Calculated properties

LDA run on Nb6SnS8 (space group P-3), phosphorus substitutional on sulfur (P(S)) (6-fold site), substitution level 1/16 finished: DOS near E_F (about ±0.4 eV) = 0.401 states/eV per atom
HSEsol run on TiPdGe (space group P31m) (remark: doubtful: the average over energy may be far from the value at the Fermi level itself, and can even change the other way) finished: DOS near E_F (about ±0.4 eV) = 0.369 states/eV per atom
r2SCAN+D3(BJ) run on InGa3Se2S2 (space group P-3m1), germanium substitutional on gallium (Ge(Ga)) (next to 1 Ga and 3 Se), substitution level 1/18 (remark: doubtful) finished: net magnetic moment of the simulation cell (spin only) = 0.250 μ_B, maximum site-projected spin moment = 0.045 μ_B
PBEsol run on Hf6GeAs2 (space group P-62m), (10-10) slab, t_film = 12.4 Å finished: DOS near E_F (about ±0.2 eV) = 0.778 states/eV per atom
WC run on WGe2 (tungsten digermanide) (space group I4/mmm), bismuth substitutional on tungsten (Bi(W)), substitution level 1/9 finished: DOS near E_F (about ±0.4 eV) = 0.306 states/eV per atom
r2SCAN+D3(BJ)-ATM run on Ga7N3As4 (space group R3), neutral Ga vacancy (site 3 of 3), 42-atom cell, from the pure elements finished: defect formation energy = 3.43 eV
LC-ωPBE run on Cu2ZnSnSe4 (space group I-42m) (remark: doubtful) finished: calculated widest gap in the density of states around E_F = 5.453 eV; vs experimental value: Cu2ZnSnSe4 (tetragonal (kesterite or stannite), I-4): band gap = 0.95 eV (300 K, spectroscopic ellipsometry)
rVV10 run on W3Mo2S6Se4 (space group Cm), 2D form, 1 monolayer finished: formation enthalpy = -0.67 eV atom⁻¹
HSE06 run on Sc2Ni2Si (space group C2/c) (remark: doubtful: it includes the strain energy of another functional's geometry) finished: formation enthalpy = -0.75 eV atom⁻¹
r2SCAN run on Fr4AuCl3 (space group Cmmm), neutral vacancy on the chlorine sublattice (V(Cl)) (site 2 of 2), simulation box of 32 atoms finished: calculated widest gap in the density of states around E_F = 2.894 eV, calculated HOMO-LUMO energy gap ΔE_HL = 0.309 eV
HSE06 run on YIrBi (space group P-62m), (10-10) slab, t_film = 13.1 Å finished: calculated band-gap energy = 0.00 eV
MS-B86bl run on MgLa2Zn (space group Fm-3m) finished: DOS near E_F (about ±0.4 eV) = 0.931 states/eV per atom
vdW-DF2 run on Au2Ag12In5, (100) film, about 13 Å thick (on the ordered crystal's own axes) finished: DOS near E_F (about ±0.2 eV) = 0.333 states/eV per atom
HSE06 run on MgGa2Te4 (space group I-4), calcium substitutional on magnesium (Ca(Mg)), substitution level 1/5 finished: ΔE_sub = -0.84 eV
r2SCAN run on NaSrAs (space group F-43m), (110) slab, t_film = 10.1 Å finished: electron affinity = 2.39 eV
SCAN+rVV10 run on InAl2As2Sb (space group P3m1), neutral vacancy on the antimony sublattice (V(Sb)) (next to 1 Al and 3 In), simulation box of 48 atoms finished: net magnetic moment of the simulation cell (spin only) = 0.942 μ_B, maximum site-projected spin moment = 0.068 μ_B
PBEsol run on ScCoFeGe2 (space group I-4m2), (100) slab, t_film = 5.8 Å finished: average distance from each atom to its closest neighbor = 2.346 angstrom, film thickness measured between the outermost atomic centers = 4.741 angstrom, smallest interatomic separation = 2.176 angstrom
r2SCAN run on YCuS2 (space group Pnma), (100) slab, t_film = 13.3 Å finished: ionization potential (IP) = 5.58 eV
r2SCAN run on Co3Ag2PdSb6 (space group R-3) finished: DOS near E_F (about ±0.4 eV) = 0.606 states/eV per atom, mixing enthalpy with respect to P-3m1 CoPdSb2 and P-3m1 CoAgSb2 = 8.856 meV per atom
HSE06 run on K3NiO2 (space group P42/mnm), neutral vacancy on the potassium sublattice (V(K)) (12-fold site), 24-atom supercell, referenced to the pure elements (remark: doubtful: it includes the strain energy of another functional's geometry) finished: defect formation energy = 0.63 eV
MACE-MPA-0 (machine-learned potential) run on Sr2Pd2Zn3 (space group C2/m) finished: formation enthalpy = -0.51 eV atom⁻¹
TASK run on wolframite-type scandium orthotantalate finished: median energy of optical transitions = 9.068 eV
LDA run on CaAgSb (space group Pnma), (010) surface, 9.1 Å film finished: electron affinity = 3.61 eV
HSE06 run on Cd7HgS7Se (space group R3m), neutral selenium-on-sulfur antisite (Se(S)) (site 3 of 7), simulation box of 48 atoms finished: calculated widest gap in the density of states around E_F = 1.112 eV, calculated HOMO-LUMO energy gap ΔE_HL = 1.112 eV
vdW-DF-C09 run on BiIn2Sb3Te9 (space group Cm), 2D form, 1 monolayer finished: ionization potential (IP) = 5.02 eV
HSE06 run on Sc5In4Ga (space group P4/mmm) finished: DOS near E_F (about ±0.2 eV) = 0.545 states/eV per atom
HSE06 run on AgHg2InSe4 (space group I-42m), neutral vacancy on the indium sublattice (V(In)), simulation box of 32 atoms finished: calculated widest gap in the density of states around E_F = 0.449 eV, calculated HOMO-LUMO energy gap ΔE_HL = 0.000 eV
PBEsol run on SrZnF4 (space group C2/c), barium substitutional on strontium (Ba(Sr)), substitution level 1/4 (remark: doubtful) finished: lattice volume change on a per-atom basis = 3.293 %
PBEsol run on Y2V2O7 (space group C2/m), nitrogen substitutional on oxygen (N(O)) (site 3 of 3), substitution level 1/21 finished: net magnetic moment of the simulation cell (spin only) = 5 μ_B, maximum site-projected spin moment = 0.908 μ_B
r2SCAN run on MgIn12Sn3 (space group P4/mmm), neutral vacancy on the tin sublattice (V(Sn)) (site 1 of 2), 32-atom supercell, referenced to the pure elements (remark: doubtful: it includes the strain energy of another functional's geometry) finished: defect formation energy = -0.04 eV
AM05 run on FeSi2 (space group P4/mmm) finished: DOS near E_F (about ±0.4 eV) = 0.419 states/eV per atom
HSE06 run on Sr2Cu3Se2O2 (space group I4/mmm), neutral interstitial copper (Cu(i)), simulation box of 36 atoms (remark: doubtful: a missing or small moment may come from starting with too little spin, or none) finished: DOS near E_F (about ±0.4 eV) = 0.053 states/eV per atom